Simulation summary

With r2SCAN+SOC, we obtain for the AuCuSb (010) surface in Pmm2 (6.3 Å film) a density of electronic states g(E) within roughly 0.2 eV on either side of the Fermi level of 0.431 states/eV per atom.

With AM05, we obtain for ordered Hf$_{0.5}$Ti$_{0.5}$Si$_2$ in Amm2 (remark: doubtful: it includes the strain energy of another functional's geometry) a formation energy from the elements of -0.7 eV/atom.

Calculations on the B4 MgO (11-20) surface (9.9 Å film) with LDA yield an ionisation energy of 6.0 eV. Experiment gives MgO (Fm-3m) an ionisation energy of 6.7 eV (MIES).

Calculations on the GaAl$_2$As$_3$ (11-20) surface in P3m1 (6.0 Å film) with r2SCAN+D4 yield a computed band gap E$_g$ of 0.5 eV.

Calculations on a neutral Te monovacancy in cubic GeTe (32-atom cell) with WC (remark: doubtful) yield a density of electronic states g(E) within roughly 0.4 eV on either side of the Fermi level of 0.226 states/eV per atom.

Calculations on a neutral O monovacancy (site 2 of 3) in Ga$_2$O$_3$ in P-1 (30-atom cell) with HSE06@PBE yield a computed largest energy gap near the Fermi level of 2.598 eV and a computed energy gap between occupied and unoccupied states of 2.598 eV. As measured, undoped Ga2O3 (C2/m) has a band gap of 4.9 eV (direct).

With PBE, we obtain for PdPtCd$_4$Mg$_2$ in Pmm2 a density of electronic states g(E) within roughly 0.4 eV on either side of the Fermi level of 0.376 states/eV per atom.

Calculations on an Ag atom occupying a Li lattice site in LiPt$_3$CdZn$_3$ in P-4m2 (1 in 4) with PBEsol yield an a-axis lattice constant of 3.810 Å, a c lattice constant of 8.109 Å, a mean distance between the dopant and its 12 nearest neighbours of 2.751 Å and a volumetric strain based on volume per atom of 1.203 %.

Calculations on the YRu$_2$Si$_2$ (100) surface in I4/mmm (8.3 Å film) with r2SCAN yield a density of electronic states g(E) within roughly 0.2 eV on either side of the Fermi level of 0.676 states/eV per atom.

Calculations on In2SeS in R3m with LDA (remark: doubtful: the gap is so narrow that the bands may be inverted) yield a m$_e$* of 0.07 m_e.

Calculations on the (101) surface of BaCo2As2 in I4/mmm (7.4 Å film) with r2SCAN (remark: doubtful: it includes the strain energy of another functional's geometry) yield a surface energy γ of 0.9 J m-2.

With PBE, we obtain for a Be atom occupying an Al lattice site (site 2 of 5) in ordered AlP$_{0.5}$As$_{0.5}$ in P-3m1 (1 in 24) a substitution energy of 1.2 eV.

Calculations on a 2D slab of ZrSeS$_2$ in Pm (1 layer) with rev-vdW-DF2 (remark: doubtful) yield an ionisation energy of 5.9 eV.

With PBEsol, we obtain for the InGaPSb (11-20) surface in P3m1 (8.4 Å film) a nearest-neighbor distance averaged over all atoms of 2.454 Å, a film thickness measured between the outermost atomic centers of 7.104 Å and a min. internuclear distance of 2.298 Å.

With LDA, we obtain for the (111) surface of L12 Ni3Fe in Pm-3m (6.0 Å film) (remark: doubtful: it includes the strain energy of another functional's geometry) a surface energy γ of 3.0 J m-2.

Calculations on a 2D slab of ordered W$_{0.5}$Mo$_{0.5}$Te$_2$ in Cm (2 layers) with r2SCAN (remark: doubtful) yield an electron affinity of 3.8 eV.

With r2SCAN+rVV10, we obtain for a Ru atom occupying a Ni lattice site in L12 NiPt$_3$ (1 in 8) (remark: doubtful) a total magnetic moment per cell of 13.93 μB.

Calculations on the (110) surface of zinc-blende ZnS in F-43m (7.6 Å film) with HSE06 yield an ionisation energy of 6.8 eV. In experiments on it, the ionisation energy is 7.5 eV ((110) face, photoemission).

Calculations on ε-Ti$_2$N in P4$_2$/mnm with PET-OMAD-S (machine-learned potential) yield a volume of 12 Å³/atom. Experiment gives Ti2N (P42/mnm) a volume of 12.37 Å³/atom (diffraction).

With EAM (force field), we obtain for the Ta$_2$WMo$_2$ (100) surface in C2/m (13.0 Å film) a surface energy γ of 2.4 J m-2.

Calculations on the (001) surface of RuIr in Pmmn (14.2 Å film) with rev-vdW-DF2 yield a density of electronic states g(E) within roughly 0.2 eV on either side of the Fermi level of 1.225 states/eV per atom.

With PBEsol, we obtain for a Pb atom occupying a Ga lattice site (site 3 of 3) in Ga$_3$Al$_4$P$_7$ in R3m (1 in 9) (remark: doubtful) a total magnetic moment per cell of 0.249 μB and a maximum site-projected spin moment of 0.026 μB.

With r2SCAN, we obtain for YSc$_5$N$_6$ in P2/m an a-axis lattice constant of 5.613 Å, a length of lattice vector b of 3.238 Å and a c lattice constant of 7.930 Å.

Calculations on Y$_2$Sc$_2$AlN$_5$ in Cm with LAK (remark: doubtful: it includes the strain energy of another functional's geometry) yield a formation energy from the elements of -1.7 eV/atom.